AuCuGa (P3m1) was studied in HSE06, where its D(E) averaged from about 0.2 eV below to about 0.2 eV above E_F equals 0.239 states/eV per atom and its avg. Fermi velocity v_F equals 10.89 10⁵ m/s.
Mg2O3Zn (No. 9) ((001)-plane biaxial strain: +2.4%, cell clamped out of plane) was studied in PBEsol, where its static dielectric constant κ equals 7.6.
YScO4 (Cm) (at 3 GPa) was studied in r²SCAN (remark: without LO-TO splitting), where its highest phonon wavenumber at q = 0 (without LO–TO splitting) equals 933 cm^-1.
BaLi2Y (No. 123) was studied in r²SCAN, where its V/N equals 33.3 Å3/atom.
Within WC, ZrPtPdZn (Imm2) is found to have a D(E) averaged from about 0.2 eV below to about 0.2 eV above E_F of 0.591 states/eV per atom and an avg. Fermi velocity v_F of 4.849 10⁵ m/s.
cobalt monogermanide (No. 62) was studied in PET-OMAD-S (machine-learned potential), where its V/N equals 12.7 Å3/atom.
Within PET-OMAD-S (machine-learned potential), CaIr2Zr2 (No. 139) is found to have a V/N of 21.9 Å3/atom.
Within PBEsol, ordered In1.25Al0.75NSb (No. 160) is found to have a D(E) averaged from about 0.4 eV below to about 0.4 eV above E_F of 0.319 states/eV per atom.
TaNbCSe2 (P3m1) was studied in RPA@r2SCAN, where its E_f equals -0.90 eV atom⁻¹.
Within BEEF-vdW, AlFeH6 (No. 148) is found to have a highest spin magnetic moment among all atomic sites of 1.088 μB.
Within HSE06, Zr2N2S (P-3m1) (-2.4% uniaxial strain along [0001]) is found to have a calculated band gap of 1.51 eV. When Zr2N2S (P63/mmc) is measured, the optical gap is 2.9 eV (film, nanostructure, 99 nm, ellipsometry).
Within PBEsol, Li2ScAlO4 (I-42m) (remark: without LO-TO splitting) is found to have a highest phonon wavenumber at q = 0 (without LO–TO splitting) of 676 cm^-1.
Al3PtTi2 (No. 166) was studied in PBEsol (remark: without LO-TO splitting), where its highest phonon wavenumber at q = 0 (without LO–TO splitting) equals 543 cm^-1.
Within WC, Mo2Ta3W (No. 123) is found to have a D(E) averaged from about 0.2 eV below to about 0.2 eV above E_F of 0.678 states/eV per atom.
Ag2Al2Mg (No. 12) ((001)-plane biaxial strain: +3.6%, cell clamped out of plane) was studied in HSE06 (remark: without LO-TO splitting), where its highest phonon wavenumber at q = 0 (without LO–TO splitting) equals 270 cm^-1.
Within r²SCAN, cubic BaFeO3 (Pm-3m) is found to have a V/N of 12.2 Å3/atom. When BaFeO3 (R3m) is measured, the volume is 13.08 Å³/atom (293 K, diffraction).